compound; space group; system; theory; remark; calculated E_gap [eV]; observed
rhombohedral ordered CdS0.6Se0.4; No. 160; at 8 GPa; vdW-DF2; -; 0.69; -
trigonal ordered MoS0.25Se1.25Te0.5; No. 156; +0.8% biaxial strain in the (0001) plane; PBE0@PBE; -; 1.36; -
orthorhombic LaNiZn2; No. 65; +2.4% uniaxial strain along [010]; DFT (PBE); -; 0.00; -
marcasite-type OsP2; No. 58; +1.6% uniaxial strain along [010]; GW (G0W0 from PBE); -; 0.92; unstrained OsP2 (Pnnm): band gap 1.13 eV (powder, 298 K, diffuse reflectance)
GaAl3N4; Pm; -; HSE06@PBE; -; 4.90; Al0.75Ga0.25N (alloy, wurtzite, P63mc): band gap 5.25 eV (film, 300 K, deep-UV photoluminescence)
triclinic H2TeO3; No. 1; at 10 GPa; r2SCANh; -; 4.10; -
monoclinic TiRu3O8; No. 10; -2% biaxial strain in the (001) plane; DFT (PBEsol); -; 0.00; -
alpha-AuO2F6; -; at 4.5 GPa; r2SCAN+D3(BJ); -; 0.00; -
orthorhombic Ru2P; No. 62; +1% biaxial strain in the (001) plane, other dimensions held; r2SCAN meta-GGA; -; 0.00; -
1T-HfS2; No. 164; +1% biaxial strain in the (0001) plane, other dimensions held; r2SCAN meta-GGA; -; 1.24; HfS2 (P-3m1): band gap 1.96 eV (n-type)
GeSi2O6; C222; -; HSE06 hybrid DFT; -; 6.35; -
rhombohedral Hg2Zn5S6Se; No. 160; -; DFT (PBEsol); -; 0.00; -
monoclinic In2Te3; No. 9; -; vdW-DF-cx; -; 0.32; In2Te3 (sphalerite, high-temperature, F-43m): band gap 1.0 eV (298 K, approximate)
rhombohedral Cd5Sn; No. 155; -1% biaxial strain in the (0001) plane; DFT-LDA; -; 0.00; -
rhombohedral VZrC2; No. 166; -; DFT-LDA; -; 0.00; -
KBiHf2O6; Amm2; -; DFT (PBEsol); -; 3.52; -
orthorhombic BeGeCTe; No. 24; -0.8% uniaxial strain along [100]; r2SCAN meta-GGA; -; 0.00; -
WSSe; -; 2D form; DFT (PBE); -; 1.71; -
trigonal CSi3; No. 156; +2.4% biaxial strain in the (0001) plane; r2SCAN meta-GGA; -; 0.00; -
orthorhombic In4P2NSb; No. 25; -; DFT (PBE); -; 0.00; -
orthorhombic GaB3N3P; No. 25; -; r2SCAN+D3(BJ); -; 1.78; -
K2NiF4-type Ba2PbO4; -; -; TASK; -; 2.06; band gap 1.7 eV (tetragonal, powder)
tetragonal Sr2ZrSnO6; No. 87; -; HSE06@PBE; -; 6.04; -
HfTiN2O; Cm; +3.38% shear strain between [100] and [010]; r2SCAN meta-GGA; doubtful: the cells may differ in a second way, such as a distortion that only some of them made, so their differences needn't come from the stated change; 1.95; -